Computed values

cubic silicon hexaboride by PBE0 => formation energy 0.51 eV/atom [experimental value: SiB6 (phase not stated): formation enthalpy -117 kJ/mol]
BaO5Y2Zn [Pnma] by RPBE => formation energy -2.69 eV/atom
CsCl-type AuY by GGA-PBE => formation energy -0.88 eV/atom
CsCl-type AgMg by r2SCAN0 => formation energy -0.22 eV/atom [experimental value: formation enthalpy -36.9 kJ/mol (at 273 K, by solution calorimetry)]